First-principles data

orthorhombic ordered WGe0.5Si1.5 (space group Immm) by r²SCAN => N(E) within ~0.4 eV of EF 0.127 states/eV per atom
ScTiCo2 (space group Fm-3m) by optPBE-vdW => net magnetic moment μ 0.23 μB/atom
trigonal Co2AlGe2 (space group P-3m1) by LDA (remark: doubtful: it includes the strain energy of another functional's geometry) => heat of formation -0.41 eV/atom
monoclinic Cs2RbInI4 (space group P2/m), Br_{I} (next to 3 Cs, 1 In and 2 Rb), 1 in every 16 substituted by r²SCAN => substitutional energy -0.41 eV
tetragonal Ta2AgPd3Cu2 (space group I4/mmm) by MACE-MPA-0 (machine-learned potential) => volume 15.4 Å³ per atom
monoclinic HfZr5P6 (space group C2/m), Ta_{Zr} (site 3 of 3), 1 in every 15 substituted by HSE06 => substitutional energy 2.07 eV
cubic Hf3VC4 (space group Pm-3m), Ta_{Hf}, 1 in every 12 substituted by HSE06 => N(E) within ~0.4 eV of EF 0.219 states/eV per atom
NaCuC2 (space group P4/mmm) by HSE06 => unit-cell edge length a 3.781 Å, c lattice constant 4.956 Å, calculated density 2.591 g/cm^3, nearest-neighbor distance averaged over all atoms 1.770 Å, shortest interatomic distance 1.239 Å; vs measured: a = 3.766 Å (X-ray powder diffraction)